Calculated properties

Compound & Space group & Case & Method & Remark & Volume [Å^3/atom] & experiment \\
\hline
ordered W0.5Mo0.5Te2 & R3m, no. 160 & - & DFT (LDA) & - & 24.3 & - \\
LaGeN2F & Cmcm, no. 63 & uniaxial strain ∥ [100]: -0.8% & DFT-PBEsol & - & 15.2 & - \\
Ag3VTe4 & P-43m, no. 215 & - & PET-OMAD-S (machine-learned potential) & - & 31.9 & - \\
Na2AgAuF4 & Pm & - & DFT-r2SCAN & - & 13.7 & - \\
YFeC & P4/nmm, no. 129 & - & DFT-PBEsol & - & 14.3 & - \\
AgPbCl3 & Pm, no. 6 & - & DFT-r2SCAN & - & 32.6 & - \\
In4AsN3 & Pm-3m, no. 221 & - & rev-vdW-DF2 & - & 15.8 & - \\
ordered Hg0.5Zn0.5S & R3m, no. 160 & - & MACE-MPA-0 (machine-learned potential) & - & 23.5 & - \\
Ba2Zn2BiSbF2 & P4mm, no. 99 & - & PET-MAD-S 1.6 (machine-learned potential) & - & 24.6 & - \\
RbBa2SbO & P4/mmm, no. 123 & - & DFT (LDA) & - & 29.8 & - \\
α-elemental boron & R-3m, no. 166 & uniaxial strain ∥ [11-20]: +2.25% & DFT-r2SCAN & - & 7.3 & unstrained B (R-3m): volume = 7.32 Å³/atom (diffraction) \\
PbCdSn2Se4 & Pmmm, no. 47 & - & DFT-PBEsol & - & 25.8 & - \\
Rb2SeBr4I2 & C2/m, no. 12 & - & DFT-r2SCAN & - & 36.7 & - \\
BeZn4S5 & I-4m2, no. 119 & +2.4% (001) biaxial strain & AM05 & - & 18.7 & - \\
Ag2CdSnSe3S & Pm, no. 6 & - & DFT-HSE06 & doubtful: this method may have relaxed the cell to another structure than the given one & 28.6 & - \\
BaGaGe & P-6m2, no. 187 & - & DFT-PBEsol & - & 26.8 & - \\